At the PET-OMat-S (machine-learned potential) level, MgLaScCd (space group F-43m) shows a frequency of the lowest Γ-point optical mode (negative values denote imaginary frequencies) of 94.79 cm^-1. At the PET-OMAD-S (machine-learned potential) level, Sn2GeSi (space group R3m) (-1.5% biaxial strain in the (0001) plane) shows an elastic strain energy of 4.416 meV atom⁻¹ and an average of the two in-plane principal stresses (tension taken as positive) of -1.728 GPa. According to r2SCAN, KRb₃Sr₄Bi₃As (space group I4mm) (remark: doubtful) has a directionally averaged hole effective mass (harmonic mean) of 0.945 m_0. According to r2SCAN, Ru7Al (space group Fmm2) has a mean atomic volume of 13.6 Å^3/atom. According to r2SCAN, RbMgTlF₄ (space group I4mm) (ε_biax = -1.2% in the (001) plane) has an out-of-plane strain ε_⊥ for the (001) orientation of 1.076 %. According to WC, Cd₃ZnSe₃Te (space group Pm) has a theoretical direct gap E_g,dir of 0.502 eV. According to r2SCAN, Hf₆NiGe₂ (space group P-62m) (uniaxial [0001] strain of +1%) has an electronic density of states near the Fermi level (within about 0.2 eV) of 0.850 states/eV per atom, an elastic strain energy of 0.550 meV atom⁻¹ and a uniaxial stress (tension positive) of 0.794 GPa. According to HISS, MgLaPdSi₂ (space group F222) has a theoretical E_gap of 0.00 eV. According to r2SCAN, CdInPS (space group R3m) (uniaxial [0001] strain of +2.4%) has a mean atomic volume of 25.9 Å^3/atom. At the HISS level, NiCd2Zn3O6 (space group R3) (remark: doubtful) shows a theoretical E_gap of 2.20 eV. According to HSE06, CaGaInS4 (space group P4/nbm) has a theoretical direct gap E_g,dir of 3.506 eV. According to HSEsol, MgCdPt₂In₂ (space group P-4m2) (ε_biax = +2% in the (001) plane) has a mean atomic volume of 21.2 Å^3/atom. According to LDA, Y₆AlGaN₂ (space group Fm-3m) has an electronic density of states near the Fermi level (within about 0.4 eV) of 0.362 states/eV per atom. According to PBEsol, HfTiGaC (space group P-3m1) (remark: without LO-TO splitting) has a highest-frequency Γ mode without LO–TO splitting of 644 cm^-1. At the GW (G0W0@r2SCAN) level, aluminum sulfide (space group Pbcn) shows a theoretical E_gap of 4.05 eV. Experiment gives Al2S3 (α, P61) a band gap of 4.1 eV (300 K). At the PBEsol level, Cd₅S₂Se₂Te (space group I-4m2) shows a bulk modulus B of 53 GPa. At the vdW-DF-C09 level, TaRh₂ (space group Cmcm) shows an electronic density of states near the Fermi level (within about 0.2 eV) of 0.784 states/eV per atom. According to PBEsol, ordered InP₀.₂As₀.₈ (space group I-4) has a frequency of the lowest Γ-point optical mode (negative values denote imaginary frequencies) of 58.73 cm^-1, a directionally averaged lattice thermal conductivity κ_L at room temperature of 22.95 W m-1 K-1, a lattice thermal conductivity perpendicular to the c axis at room temperature of 22.86 W m-1 K-1, a κ_L along the c axis at room temperature of 23.15 W m-1 K-1 and an isotropic average of the lattice thermal conductivity tensor at room temperature in the absence of isotopic disorder of 22.99 W m-1 K-1. When InP0.2As0.8 (alloy, F-43m) is measured, the thermal conductivity is 0.15 W/(cm K) (polycrystal, 300 K, melt-grown). According to r2SCAN, LaFe₂Ge₂ (space group I4/mmm) (uniaxial [100] strain of +0.8%) has an electronic density of states near the Fermi level (within about 0.2 eV) of 0.678 states/eV per atom, an elastic strain energy of 0.561 meV atom⁻¹ and a uniaxial stress (tension positive) of 1.376 GPa. According to HSE06, Fe₅Ir (space group Cmmm) has an enthalpy of formation of -0.19 eV atom⁻¹. At the HSE06 level, Zr₄CN₃ (space group Cmmm) (remark: doubtful: it includes the strain energy of another functional's geometry) shows an enthalpy of formation of -1.72 eV atom⁻¹. According to r2SCAN, ordered Al₀.₂₅Ga₀.₇₅N (space group P-43m) has a longitudinal sound velocity v_l (polycrystalline) of 8.026 km/s, a polycrystalline shear wave velocity of 4.581 km/s and a θ_D^el of 677.9 K. At the GAM level, GaAl₂PSb₂ (space group Imm2) shows a theoretical E_gap of 0.54 eV. At the r2SCAN level, K₂NaNbO₈ (space group I-42m) shows an ε(0) of 14.9. According to r2SCAN, Zn₄Cu (space group I4/mmm) has an electronic density of states near the Fermi level (within about 0.2 eV) of 0.252 states/eV per atom. At the PBEsol level, LaRhP (space group I41md) shows an electronic density of states near the Fermi level (within about 0.2 eV) of 0.553 states/eV per atom, a Drude plasma energy ħω_p averaged over directions of 3.123 eV, an in-plane Drude plasma frequency of 3.352 eV, a Drude ħω_p (c-axis component) of 2.604 eV, a ρ × λ (directional average) of 19.96 10⁻¹⁶ Ω m² and a basal-plane ρλ of 17.58 10⁻¹⁶ Ω m². According to SevenNet-l3i5 (machine-learned potential), AgCu₂SbTe₄ (space group I-42m) has a G_Hill of 10.90 GPa, a VRH-averaged elastic modulus E of 30.15 GPa, a C11 of 50.46 GPa, a C12 of 38.22 GPa, a C13 of 38.99 GPa and a C33 of 56.81 GPa. At the r2SCAN level, MgY₂F₈ (space group C2/m) (under uniaxial strain of +3% in the [010] direction, other dimensions fixed) shows a mean distance to the closest neighbouring atom of 2.053 Å, a minimum first-shell coordination distance d_min of Mg of 1.891 Å and a distance from magnesium to the furthest atom in its first coordination sphere of 2.038 Å. According to PBEsol, CsH₂As (space group C2) has an ε(0) of 9.7. At the LAK level, Mg₃HgSSe₃ (space group Amm2) shows an electron band mass of 0.19 m_0. According to r2SCAN+D3(BJ), GaTaO4 (space group C2/m) has a theoretical E_gap of 4.71 eV. In experiments on GaTaO4 (P2/c), the band gap is 4.61 eV (powder, diffuse reflectance). According to optB88-vdW, MgZn₂O₃ (space group P3m1) (ε_biax = +2% in the (0001) plane) has an elastic strain energy of 6.833 meV atom⁻¹ and an average of the two in-plane principal stresses (tension taken as positive) of 4.581 GPa.